Calculated properties

## alpha-Mg3Sb2
PBEsol+D3(BJ) results
remark: doubtful: the gap is so narrow that the bands may be crossed or inverted
theoretical Eg: 0.10 eV
measured: band gap 0.82 eV (hexagonal)

## alpha-AlH3, biaxially strained by +2% in the (10-10) plane
PBE0 results
theoretical Eg: 4.11 eV
measured: unstrained AlH3 (R-3c): optical gap 3.72 eV (powder, UV-vis diffuse reflectance absorption edge)

## Hf1 N4 Nb2 V1 (space group P-6m2, No. 187)
DFT (PBEsol) results
theoretical Eg: 0.00 eV

## Li2RhAl (space group F-43m), on the lattice of Li2AgAl
LDA (VWN) results
theoretical Eg: 0.00 eV